At the DFT-PBEsol level, Sc$_2$FeIn$_4$Sn$_2$ (space group No. 139) shows a density of 7.146 g/cm³, a mean distance to the nearest neighbour of 2.743 Å, a lattice constant a of 4.370 Å, a lattice constant c of 20.50 Å and a mean distance from the In site to its 3 nearest neighbours of 2.713 Å.

At the DFT-r2SCAN level, RbHg$_4$P$_3$ (space group No. 166) shows a density of 7.752 g/cm³, a mean distance to the nearest neighbour of 2.716 Å, a lattice constant a of 4.371 Å, a lattice constant c of 38.10 Å and a mean distance from the Hg site to its first shell of neighbours of 2.654 Å.

According to DFT-PBEsol, UAsS (space group No. 129) has a density of 10.01 g/cm³, a mean distance to the nearest neighbour of 2.723 Å, a lattice constant a of 3.801 Å, a lattice constant c of 7.924 Å and a mean distance from the S site to its 5 nearest neighbours of 2.740 Å. Experiment gives UAsS (P4/nmm) a density of 9.326 g/cm³ (PbFCl type, X-ray diffraction) and a = 3.878, c = 8.164 Å (PbFCl type, X-ray diffraction).

At the DFT-r2SCAN level, Pt$_4$PdNi (space group No. 65) shows a density of 17.51 g/cm³, a mean distance to the nearest neighbour of 2.643 Å, a lattice constant a of 2.719 Å, a lattice constant b of 14.10 Å, a lattice constant c of 4.679 Å and a mean distance from the Pt site to its 12 nearest neighbours of 2.816 Å.

According to DFT-PBEsol, Sr$_2$Mn$_2$OSe$_2$F$_2$ (space group No. 139) (spins alternating (101) planes) has a density of 5.320 g/cm³ and a mean distance to the nearest neighbour of 2.386 Å.

At the DFT-PBEsol level, CaCuAs (space group No. 194) shows a density of 5.098 g/cm³, a mean distance to the nearest neighbour of 2.623 Å, a lattice constant a of 4.137 Å, a lattice constant c of 7.846 Å and a mean distance from the Cu site to its 3 nearest neighbours of 2.389 Å. In the lab, CaCuAs (P63/mmc) shows a = 4.188 Å (powder XRD).

At the DFT-r2SCAN level, Ti$_3$NbN (space group No. 221) shows a density of 5.728 g/cm³, a mean distance to the nearest neighbour of 2.259 Å, a lattice constant a of 4.172 Å and a mean distance from the Ti site to its 2 nearest neighbours of 2.086 Å.

According to DFT-PBEsol, MnFe$_3$PdPt$_5$ (space group No. 25) (remark: not the ground state) has a density of 15.57 g/cm³, a mean distance to the nearest neighbour of 2.659 Å, a lattice constant a of 2.728 Å, a lattice constant b of 3.709 Å, a lattice constant c of 13.75 Å and a mean distance from the Pt site to its 12 nearest neighbours of 2.701 Å.